First-principles data

Formula; Space group; Method; Atomic volume [Å³ per atom]; experiment
iron scandium ruthenium oxide FeScRuO5; P2_1/c, no. 14; r²SCAN+U; 10.6; -
magnesium rhodium arsenide Mg2RhAs; P6_3/mmc, no. 194; r2SCAN; 17.3; -
zinc tungsten oxide Zn2WO5; P-1, no. 2; r²SCAN+rVV10; 11.9; -
CoTa2O7; P1; r²SCAN+U+rVV10; 13.1; -
lanthanum silver magnesium selenide LaAgMgSe3; Amm2, no. 38; r²SCAN+rVV10; 24.6; -
rubidium titanium cadmium arsenide RbTiCdAs2; Ibca, no. 73; r2SCAN; 27.4; -
RuO7N2; P-1, no. 2; r²SCAN+rVV10; 13.0; -
magnesium chromium titanium nitride Mg3CrTi2N6; P2/c, no. 13; PBEsol; 9.4; -
Ba2CaY2C3; P21/m; r2SCAN; 30.8; -
zirconium silver arsenide ZrAg4As3; I4/mmm, no. 139; r²SCAN+rVV10; 19.8; -
technetium ruthenium antimonide Tc5RuSb; P2_1/m, no. 11; r2SCAN; 16.4; -
Ra8C3P3; R-3m, no. 166; r2SCAN; 47.8; -
Al2Te3; P21/m; r²SCAN+rVV10; 32.9; -
MgSbTe; P3m1, no. 156; r²SCAN+rVV10; 27.6; -
zirconium niobium oxide ZrNb2O7; P2_1/c, no. 14; r²SCAN+rVV10; 12.2; -
AlNi4PSe4; P-3m1, no. 164; r²SCAN+rVV10; 17.2; -
Zr-Fe compound Zr2Fe; I4/mcm, no. 140; r2SCAN; 19.0; volume 19.01 Å³/atom (diffraction)
Si2CO2; P2_1, no. 4; r²SCAN+rVV10; 11.7; -
sodium gallium niobium nitride Na2GaNb2N5; P3m1, no. 156; r2SCAN; 11.9; -
Ge2Si3Se5; C2/m; r²SCAN+rVV10; 26.7; -
PdNbO4; C2/c; r2SCAN; 12.7; -
Fe2W2O9; C2/c; HSE06; 12.1; -
GaBeSiP3; C2, no. 5; r²SCAN+rVV10; 17.7; -
InCd2SbTe2; Imm2, no. 44; r2SCAN; 35.4; -
rhombohedral K2Sn2O3; R-3m; r2SCAN; 21.3; volume 21.28 Å³/atom (diffraction)
Sr-Ni-Rh compound Sr2NiRh2; P-3m1, no. 164; r2SCAN; 28.4; -
Ti2Mn2CoCdO8; Imm2, no. 44; r²SCAN+U; 11.8; -
Sr-Ag-Bi compound SrAg5Bi3; Cmcm, no. 63; r2SCAN; 25.6; -
Ti3O3N; Pm-3m; r2SCAN; 9.9; -
Th-Pt-Cd-Bi compound Th4Pt4CdBi; P4/m, no. 83; r2SCAN; 24.4; -
cobalt tin silicide CoSnSi2; P-3, no. 147; r2SCAN; 17.4; -
Ir-Cu-Ag compound IrCu2Ag; P4/mmm, no. 123; r2SCAN; 13.7; -